Simulation summary

Formula  Symmetry  Case  expt.  Functional  Remark  Result
palladosilicide (Pd₂Si)  -  -  volume 13.94 Å³/atom (diffraction)  GGA-PBEsol  -  average volume per atom 13.9 A^3/atom
MgO₄Ti₂  #63  -  -  r²SCAN  -  average volume per atom 9.8 A^3/atom
NbMo3Se3Te5  P3m1  -  -  r²SCAN  -  density of electronic states g(E) within roughly 0.4 eV on either side of the Fermi level 0.285 states/eV per atom
Cl₇FeW  #1  -  -  r²SCAN+D3(BJ)  -  maximum site-projected spin moment 3.682 Bohr magnetons
Pb₃SSeSnTe₂  #6  Pm ordering, 20% unlike pairs  -  SevenNet-0 (machine-learned potential)  -  formation enthalpy -0.45 eV atom⁻¹
In2Zr2Se3S3  Pm  +1% biaxial strain in the (001) plane  -  r²SCAN  -  cell parameter a 6.695 Å; unit-cell parameter b 6.484 Å; length of lattice vector c 6.668 Å; D_calc 4.937 g/cm3; mean distance to the closest neighbouring atom 2.671 Å; shortest Se–X distance (X in the first shell) 2.771 Å
CuAl2-type FeGe₂  -  -  ordered moment 1.2 μB (tetragonal Al2Cu type, for Fe)  GGA-PBEsol  -  density of electronic states g(E) within roughly 0.2 eV on either side of the Fermi level 0.494 states/eV per atom; spin polarization around the Fermi energy -25.83 %; maximum site-projected spin moment 1.181 Bohr magnetons
Co₃MoSi₅  #119  -  -  r²SCAN  -  cell parameter a 3.800 Å; length of lattice vector c 16.33 Å; D_calc 5.818 g/cm3; mean distance to the closest neighbouring atom 2.324 Å
CuNbO₃  #14  -  CuNbO3 (monoclinic, C2/m): band gap 2.0 eV  r²SCAN  -  calculated electronic band gap 0.81 eV
ScHfBi  P4/nmm  -  -  GGA-PBEsol  without LO-TO splitting  highest optical phonon frequency at Γ 209 1/cm
C₄Hf₅O  #166  -  -  OFR2  doubtful: it includes the strain energy of another functional's geometry  formation enthalpy -1.46 eV atom⁻¹
Ga2Al5P7  R3m  -  -  SevenNet-l3i5+D3(BJ) (machine-learned potential)  without LO-TO splitting  highest optical phonon frequency at Γ 430 1/cm